Within r2SCAN meta-GGA, ZnCrF<sub>6</sub> (R-3) is found to have a largest on-site spin moment of 1.733 Bohr magnetons.
Within MS-PBEl, Cs<sub>2</sub>Li<sub>2</sub>SeTe (P4mm) is found to have a theoretical bandgap of 2.81 eV.
GeO2 (Pna21) (-1% uniaxial strain along [100]) was studied in DFT (PBEsol), where its static dielectric constant κ equals 5.5. When unstrained GeO2 (P42/mnm) is measured, the static permittivity is 14.5 (single crystal, in the basal plane, infrared reflectance).
Within HSE06+D3(BJ), Hf<sub>3</sub>S<sub>4</sub>Se<sub>2</sub> (P3m1) is found to have a volume of 22.0 Å³/atom.
Cd<sub>2</sub>Hg<sub>2</sub>ZnTe<sub>5</sub> (R3m) was studied in r2SCAN+rVV10, where its volume equals 33.3 Å³/atom.
Within DFT (PBEsol), Na<sub>3</sub>Tl<sub>2</sub>Br<sub>5</sub> (C2/m) is found to have a mean clamped-ion dielectric constant of 3.784 and a mean long-wavelength refractive index of 1.945.
Within HSE06 hybrid DFT, In<sub>2</sub>Al<sub>2</sub>PAs<sub>3</sub> (P3m1) is found to have a theoretical bandgap of 1.27 eV.
HfZrTiO<sub>6</sub> (P3m1) was studied in rVV10, where its hole effective mass (harmonic mean over directions) equals 4.626 m_0.
Within DFT-LDA, Y<sub>3</sub>Ag<sub>2</sub>AuCu<sub>3</sub>In<sub>3</sub> (Imm2) (remark: doubtful: it includes the strain energy of another functional's geometry) is found to have an E<sub>form</sub> of -0.42 eV/atom.
GeClI (Pnma) was studied in rVV10, where its volume equals 30.6 Å³/atom.
Sr2MgPbTe4 (No. 10) was studied in DFT (PBEsol), where its B<sub>0</sub> equals 41 GPa.
Within MACE-MPA-0 (machine-learned potential), InGa<sub>2</sub>AlO<sub>6</sub> (P1) is found to have an E<sub>form</sub> of -2.18 eV/atom.
Within GAM, HfRhNiCu (Pmmm) (+0.8% biaxial strain in the (001) plane) is found to have a volume of 14.5 Å³/atom.
BSe (P-3m1) was studied in PET-MAD-S 1.6+D3(BJ) (machine-learned potential), where its orientation-averaged phonon thermal conductivity at 300 K equals 71.05 W m⁻¹ K⁻¹, its lattice thermal conductivity perpendicular to the c axis at 300 K equals 103.9 W m⁻¹ K⁻¹, its κ<sub>L</sub> along the c axis at 300 K equals 5.380 W m⁻¹ K⁻¹ and its isotropic average of the lattice thermal conductivity tensor at 300 K in the absence of isotopic disorder equals 140.2 W m⁻¹ K⁻¹.
Within HSE06 hybrid DFT, Sn<sub>3</sub>CdZn<sub>2</sub>O<sub>6</sub> (P3m1) is found to have a density of states N(E) averaged over approximately E<sub>F</sub> ± 0.4 eV of 0.121 states/eV per atom.
CdZn<sub>3</sub>S<sub>4</sub> (Amm2) (-1.6% equibiaxial strain in (001)) was studied in DFT (PBEsol), where its static dielectric constant κ equals 9.2.
Within r2SCAN meta-GGA, Cu<sub>2</sub>Ni<sub>2</sub>AgAuIn<sub>4</sub> (Cm) is found to have an E<sub>form</sub> of -0.11 eV/atom.
Within AM05, Mg<sub>2</sub>Cd<sub>2</sub>HgTe<sub>5</sub> (R3m) (-3.6% equibiaxial strain in (0001)) is found to have a volume of 33.3 Å³/atom.
Within SevenNet-l3i5 (machine-learned potential), TmLa<sub>2</sub>O<sub>4</sub>I (P4/mmm) is found to have an elastic constant C<sub>44</sub> of 16.69 GPa, a VRH Poisson's ratio of 0.291, a polycrystalline P-wave velocity of 4.062 km/s, a transverse acoustic velocity v<sub>T</sub> in polycrystalline form of 2.205 km/s and an elastic-constant Debye temperature T<sub>D</sub> of 270.6 K.
Within LAK, V<sub>3</sub>CrW<sub>2</sub> (Amm2) (remark: doubtful: it includes the strain energy of another functional's geometry) is found to have an E<sub>form</sub> of 0.08 eV/atom.
Within HSE06 hybrid DFT, Nb<sub>5</sub>Ru (P4/mmm) (uniaxial strain ε = +1.6% along [100]) (remark: without LO-TO splitting) is found to have a top zone-centre optical mode of 254 cm-1.
Cs<sub>3</sub>Ag<sub>3</sub>Sb<sub>2</sub> (R-3m) was studied in OFR2, where its theoretical bandgap equals 1.39 eV.
Within DFT (PBEsol), BaSnHgO2Cl2 (Cm) (on the lattice of SnPbHgO2Cl2) is found to have an avg. NN distance r<sub>NN</sub> of 2.404 Å and an average of the 3 shortest interatomic distances from the Ba site of 2.634 Å.
BaAl<sub>2</sub>S<sub>2</sub>Se<sub>2</sub> (Cccm) was studied in DFT (PBEsol) (remark: without LO-TO splitting), where its top zone-centre optical mode equals 472 cm-1.